Simulation summary

compound, space group, functional, bulk modulus [GPa], lab value
(H3O)Ru3O6(SO4)2, "R3m, No. 160", r2SCAN+rVV10, 54, -
Li3NbTe4, "P-43m, No. 215", r2SCAN+rVV10, 9, -
NiAl3O6, "P1, No. 1", DFT-r2SCAN, 244, -
Mg2V2Rh5Al, "R-3m, No. 166", DFT-r2SCAN, 181, -
Fe2Ni, "I4/mmm, No. 139", DFT-r2SCAN, 181, "Fe2Ni (alloy, Fm-3m): bulk modulus = 101.6 GPa (298 K, adiabatic)"
Mg5(BO3)3F, "Pnma, No. 62", DFT-r2SCAN, 133, -
AgFe3S5, "P21, No. 4", DFT-r2SCAN, 32, -
ZrTiVMn3, "P63mc, No. 186", DFT-r2SCAN, 67, -
Mg4ScPS4, "I4/m, No. 87", DFT-r2SCAN, 82, -
RbFe3O5, "Fm-3, No. 202", r2SCAN+U, 59, -
Ti4GaB6, Cmmm, DFT-PBEsol, 222, -
TiTaCo6, "Fm-3m, No. 225", DFT-r2SCAN, 235, -
ScCr6IrTe12, "P-31m, No. 162", DFT-r2SCAN, 48, -
Ag2Cu3O6, "P-1, No. 2", DFT-r2SCAN, 86, -
Ti3OsIr, "C2/m, No. 12", DFT-r2SCAN, 220, -
α-PbO2-type silicon(IV) oxide, -, DFT-r2SCAN, 329, "SiO2 (amorphous, fused silica): bulk modulus = 36.6 GPa"
2H-tungsten(IV) telluride, -, r2SCAN+rVV10, 41, -
Fe2Co3Ge, "P-3m1, No. 164", DFT-r2SCAN, 206, -
Sc8Ni5Ga3, Pm-3m, DFT-PBEsol, 107, -
MnAl3PS4, P3m1, r2SCAN+rVV10, 60, -
NaCr5C9Se8, "C2/m, No. 12", DFT (LDA), 53, -
CuMn2O4, P-1, r2SCAN+U, 145, CuMn2O4 (Fd-3m): bulk modulus = 198 GPa
ordered ScGa0.5Al0.5, "Fm-3m, No. 225", DFT-r2SCAN, 82, -
Li4Ca2MgSi2N6, "C2/m, No. 12", DFT-r2SCAN, 109, -